First-principles data

We ran WC on tetragonal O6 Re1 W1 (space group P4/mmm, #123) (+1.5% (110) biaxial strain) and found that its theoretical energy gap is 0.00 eV. When hexagonal C3 V4 Zr1 (space group P6_3/mmc, #194) (at 5 GPa) is calculated with rev-vdW-DF2, the density of states within about 0.4 eV of the Fermi energy is 0.698 states/eV per atom. We ran PBE+D3(BJ) on orthorhombic Br1 Hg1 P1 Sr1 (space group Pmm2, #25) (uniaxially strained by -1% along [010]) and found that its volume per atom is 28.9 Å³/atom. We ran GGA-PBEsol on InGaAlN3 (space group Cc) and found that its CBM effective mass is 0.18 m_e. We ran GGA-PBEsol on rhombohedral Al1 Co8 Ta3 (space group R3m, #160) (with the lattice vectors of Ta3Ru8Al) and found that its ⟨d_NN⟩ is 2.593 Å and its average Co-site bond length (6 nearest neighbors) is 2.515 Å. When orthorhombic Al2 Cl8 K1 Rb1 (space group Cmmm, #65) is calculated with GGA-PBEsol, the CBM effective mass is 0.48 m_e. We ran MACE-MPA-0 (machine-learned potential) on tetragonal Bi2 Ge1 Te4 (space group I-4m2, #119) and found that its volume per atom is 33.9 Å³/atom. When Bi2 Ge1 Te4 (R-3m) is measured, the volume is 29.61 Å³/atom (diffraction). When monoclinic As3 Ga1 In3 Sb1 (space group Pm, #6) (under biaxial strain of -2.25% in the (001) plane, other dimensions fixed) is calculated with WC, the strain energy is 13.22 meV per atom and the avg. in-plane stress (+ = tension) is -3.228 GPa. We ran LAK on orthorhombic B1 N2 Sc1 (space group Pmm2, #25) (with the lattice vectors of AlBN2) and found that its density of states within about 0.2 eV of the Fermi energy is 0.127 states/eV per atom. We ran MEAM (force field) on rhombohedral Cu3 Ni1 (space group R-3m, #166) (+0.5% (0001) biaxial strain) and found that its volume per atom is 11.6 Å³/atom. When WC-type vanadium(IV) carbide (-1% (0001) biaxial strain) is calculated with DFT-LDA, the net spin moment is 0.00 μB/atom. When CuGeO2 (space group P4/nmm) (at 5 GPa) is calculated with PBEsol+U, the density of states within about 0.2 eV of the Fermi energy is 0.278 states/eV per atom. We ran GGA-PBE on monoclinic Fe1 Ni1 P1 (space group Pm, #6) (-2% (010) biaxial strain) (remark: doubtful) and found that its density of states within about 0.2 eV of the Fermi energy is 0.393 states/eV per atom, its spin polarization near the Fermi level is -50.22 % and its strain energy is 9.638 meV per atom. We ran r²SCAN on Ti3V3GaGe (space group R3) and found that its theoretical energy gap is 0.00 eV. When a two-dimensional (2D) nanosheet of Pt1 S4 Sn1 (biaxially strained in plane by +2%) is calculated with HSE, the theoretical energy gap is 2.26 eV. We ran PET-MAD-S 1.6 (machine-learned potential) on D03 Mg3La (remark: without LO-TO splitting) and found that its maximum zone-center phonon frequency (no LO-TO splitting) is 227 cm⁻¹. When delafossite ScCuO2 (space group R-3m, #166) (uniaxially strained by +2.4% along [0001]) is calculated with rigid-ion Morse (force field), the volume per atom is 12.9 Å³/atom. As measured, unstrained ScCuO2 (R-3m) has a volume of 12.75 Å³/atom (diffraction). We ran r2SCAN+D3(BJ) on trigonal B2 N1 P1 (space group P3m1, #156) and found that its density of states within about 0.4 eV of the Fermi energy is 0.229 states/eV per atom. We ran GGA-PBEsol on cubic CsSnBr3 (space group Pm-3m) and found that its theoretical minimum vertical band gap is 0.256 eV. We ran vdW-DF on trigonal C2 Ge5 Si1 (space group P3m1, #156) and found that its formation energy from the elements is 0.47 eV per atom. We ran SevenNet-l3i5 (machine-learned potential) on orthorhombic Ba1 Ca1 Hf2 O6 (space group Amm2, #38) and found that its minimum optical phonon frequency ω_min at the Γ point (imaginary modes negative) is 19.22 cm⁻¹. We ran GGA-PBEsol on α-alane (aluminium hydride) (under biaxial strain of -2.4% in the (0001) plane, other dimensions fixed) and found that its minimum optical phonon frequency ω_min at the Γ point (imaginary modes negative) is 282.0 cm⁻¹. We ran CHGNet 0.3.0 (machine-learned potential) on BaSrMn2O6 (space group P-6m2) and found that its volume per atom is 13.7 Å³/atom. When orthorhombic As1 In2 P1 (space group Pmn2_1, #31) is calculated with rev-vdW-DF2, the volume per atom is 28.0 Å³/atom.